First-principles data

| compound | symmetry | case | method | remark | result | expt. |
|---|---|---|---|---|---|---|
| L12 titanium trialuminide | - | - | LDA | - | elastic constant C44 87.28 GPa; Poisson's ratio (Hill average) 0.227; longitudinal speed of sound in a polycrystal 7.891 km/s; transverse speed of sound in a polycrystal 4.688 km/s; elastic Debye temperature 627.5 K | TiAl3 (I4/mmm): Poisson's ratio = 0.18; TiAl3 (I4/mmm): Debye temperature = 681 K (single crystal, 295 K, from elastic constants, ultrasonic velocities) |
| 211 MAX phase Hf2AlC | - | - | optB86b-vdW | - | energy of formation -0.8 eV per atom | - |
| ordered Ag2CdSi0.5Ge0.5S4 | Pm | ε_biax = -1% in the (001) plane | SevenNet-0 (machine-learned potential) | - | volume 23 Å³ per atom | - |
| ordered Mg0.2Cd0.8Te | R3m | - | PBEsol | - | volume 34 Å³ per atom | - |
| Sr2PtNiO6 | R-3 | - | HSE06 | - | theoretical band gap 0.7 eV | - |
| ordered Mg0.25Cd0.75Se0.75Te0.25 | Pmm2 | ε_biax = +1% in the (001) plane | r2SCAN | - | lattice constant a 4.102 Å; lattice constant b 5.808 Å; lattice constant c 8.095 Å; density 6.252 g/cm³; mean distance to the nearest neighbour 2.828 Å; shortest distance from Cd to its first shell of neighbours 2.837 Å | - |
| C28H16N2 | C2/c | pressure: 6 GPa | vdW-DF2 | doubtful: the cell isn't fully relaxed | theoretical smallest direct gap 1.424 eV | - |
| VMo2NbSe8 | P2/m | - | r2SCAN | - | density of states within about 0.4 eV of the Fermi level 0.709 states/eV per atom | - |
| AgHF2 | P63/mmc | +2.4% biaxial strain in the (0001) plane | PBEsol | - | volume 14 Å³ per atom | - |
| Pd4Cd3 | R-3 | - | PET-OMAD-S (machine-learned potential) | doubtful: the cell is unstable against strain in DFT | elastic constant C11 219.6 GPa; elastic constant C12 113.7 GPa; elastic constant C13 82.41 GPa; elastic constant C33 250.7 GPa; elastic constant C44 20.29 GPa | - |
| VIrRhCo | Pmmm | pressure: 8 GPa | LDA | - | density of states within about 0.2 eV of the Fermi level 0.588 states/eV per atom; mean Fermi velocity 4.338 10⁵ m/s | - |
| Pt5Al6 | Immm | - | r2SCAN | doubtful: the average over energy may be far from the value at the Fermi level itself, and can even change the other way | density of states within about 0.4 eV of the Fermi level 0.294 states/eV per atom | - |
| Pt8Pb | I4/mmm | - | r2SCAN | - | theoretical band gap 0.0 eV | - |
| C2H18CdN2O12S2 | P-1 | at 1 GPa | LDA | - | mean electron mass 0.88 electron masses | - |
| WTi2S2Se4 | P3m1 | -3% biaxial strain in the (0001) plane, other dimensions held | rev-vdW-DF2 | - | energy relative to the unstrained cell 23.50 meV/atom; mean in-plane stress, positive in tension -6.156 GPa | - |
| SrY2Te4 | P2/m | - | HSE12s | - | theoretical smallest direct gap 1.339 eV | - |